First-principles data

[SCAN] GaBP₂ (P3m1, no. 156), ε_[0001] = -2%, uniaxial: calculated band gap = 0.69 eV
[rev-vdW-DF2] BeLa2Sb2Te (P-6m2), at 1.5 GPa: calculated band gap = 0.38 eV
[LDA] RuO2 (P42/mnm), -1.2% biaxial strain in the (001) plane: calculated band gap = 0.00 eV; vs measured: unstrained RuO2 (rutile, P42/mnm): band gap 0 eV (metallic, no gap)
[PBE] IrPt4Al7 (P2/m): calculated band gap = 0.00 eV
[PBE+D3(BJ)+SOC] AlAuSe₂ (P3m1, no. 156): calculated band gap = 0.00 eV
[PBEsol] HfGeO4 (P-4m2): calculated band gap = 0.94 eV
[PBE] ScGaN2 (R-3m), +0.75% uniaxial strain along [0001]: calculated band gap = 1.45 eV
[r2SCAN] ordered W₀.₅Mo₀.₅O₃ (P4mm, no. 99), -1% isotropic strain within the (001) plane: calculated band gap = 0.47 eV
[LDA] MoReO₆ (P4mm, no. 99), ε_[100] = +1%, uniaxial: calculated band gap = 0.00 eV
[SCAN] rock-salt scandium mononitride (Fm-3m, no. 225): calculated band gap = 0.38 eV; vs measured: band gap 0.9 eV
[r2SCAN] MoCSi (I4mm), +1.6% biaxial strain in the (001) plane: calculated band gap = 0.00 eV
[PBEsol] VTeSe, sheet, on the lattice of NbTeSe: calculated band gap = 0.00 eV
[HSE06] ZrPtS4, sheet: calculated band gap = 1.64 eV
[PW91] Cu₃CdS₄ (Amm2, no. 38): calculated band gap = 0.00 eV
[HSE06@PBE] SnCdO₂ (I4mm, no. 107): calculated band gap = 1.21 eV
[GW (G0W0 from LDA)] rock-salt NaBr (Fm-3m): calculated band gap = 6.65 eV; vs measured: band gap 7.5 eV (NaCl structure)
[PBEsol] TiZrCN (P4/mmm), -1.5% uniaxial strain along [100]: calculated band gap = 0.00 eV
[LAK] Sn₂TiSe₆, 2D sheet, uniaxially strained by +1.5% along a shortest lattice vector: calculated band gap = 0.51 eV
[GLLB-SC] HfAl₂PbO₆ (I-42m, no. 121): calculated band gap = 4.17 eV
[HSE06] chalcopyrite silver aluminium selenide, keeping the AgGaSe₂ lattice: calculated band gap = 2.12 eV; vs measured: unstrained AgAlSe2 (chalcopyrite, I-42d): band gap 2.55 eV
[GW (G0W0 from PBE)] Al₂InSb₃ (P3m1, no. 156) (remark: doubtful: the step to a band edge, which was taken from another method's bands, may not hold here): calculated band gap = 1.20 eV
[LDA] ZnLiF₃ (Pm-3m, no. 221): calculated band gap = 1.09 eV
[PBEsol] CoRu (Cm, no. 8), ε_[001] = -4.5%, uniaxial: calculated band gap = 0.00 eV
[WC] Zn₂CdMgO₄ (P3m1, no. 156), +1.5% isotropic strain within the (11-20) plane: calculated band gap = 0.42 eV
[RPBE] MgSiNSb (P3m1, no. 156), ε_[0001] = -1%, uniaxial: calculated band gap = 0.28 eV
[HSE06@PBE] SnAg₂CSiO₇ (P2₁/m, no. 11): calculated band gap = 3.44 eV
[LAK] NbFePb₂O₆ (P4/mmm, no. 123) (remark: not the ground state): calculated band gap = 0.00 eV; vs measured: PbFe0.5Nb0.5O3 (perovskite, Cm): band gap 2.67 eV (ceramic)
[r2SCAN] ZrLu₃Te₄ (Pm-3m, no. 221): calculated band gap = 0.00 eV
[PBE0@PBE] stishovite (SiO2) (P42/mnm): calculated band gap = 8.26 eV; vs measured: optical gap 8.75 eV (single crystal, 290 K, optical absorption threshold)
[PBE] Fe₃C₂ (I4/mmm, no. 139), +0.5% isotropic strain within the (001) plane: calculated band gap = 0.00 eV
[PBEsol] AlCd₂AgS₄ (Pmn2₁, no. 31), (001) in-plane biaxial strain of +3%, no out-of-plane cell relaxation: calculated band gap = 1.29 eV
[r2SCAN] iridium dioxide (P4₂/mnm, no. 136), ε_[110] = -2%, uniaxial: calculated band gap = 0.00 eV; vs measured: unstrained IrO2 (rutile, P42/mnm): band gap 0 eV (metallic, no gap)